Formula & Symmetry & System & Theory & Result & expt. \\
\hline
Ge$_2$STe & Cm, No. 8 & -0.5% biaxial strain in the (001) plane & PBEsol & theoretical bandgap energy 0.40 eV & - \\
CsIF6 & R-3 & +2% biaxial strain in the (10-10) plane, other dimensions held & vdW-DF3-opt2 & E$_{strained}$ − E$_{unstrained}$ 1.174 meV per atom; average in-plane stress (σ$_{xx}$ + σ$_{yy}$)/2 (tensile > 0) 0.692 GPa & - \\
GaP$_2$ & Pa$\bar{3}$, No. 205 & - & r2SCAN-L & cell volume per atom 17.9 Å³ per atom & - \\
YLiSe$_2$ & P$\bar{3}$m1, No. 164 & - & PBEsol & θ$_D$ from the mean sound velocity 283.6 K & - \\
SiO$_2$ & I$\bar{4}$2d, No. 122 & +2% uniaxial strain along [110] & SCAN+rVV10 & cell volume per atom 14.9 Å³ per atom & unstrained SiO2 (P3221): volume 12.55 Å³/atom (diffraction) \\
YScN$_2$ & Cmmm, No. 65 & - & HSEsol+SOC & theoretical E$_g$^dir 1.061 eV & - \\
CaZrH$_6$ & Fm$\bar{3}$m, No. 225 & - & GW (G0W0@r2SCAN) & theoretical E$_g$^dir 5.394 eV & - \\
BaMgZn$_2$Ga$_2$ & P$\bar{3}$m1, No. 164 & - & r2SCAN & cell volume per atom 22.1 Å³ per atom & - \\
In$_4$Sn$_4$Bi$_3$Sb & P$\bar{4}$3m, No. 215 & - & HSE06 & cell volume per atom 33.4 Å³ per atom & - \\
Sc$_4$In$_2$GaN$_7$ & R3m, No. 160 & - & r2SCAN+D3(BJ)-ATM & theoretical bandgap energy 1.40 eV & - \\
AgRhPbS$_4$ & Imma, No. 74 & - & PET-OMAD-S (machine-learned potential) & cell volume per atom 20.6 Å³ per atom & - \\
NaLi2MoF6 & R-3 & - & LDA & theoretical bandgap energy 1.57 eV & - \\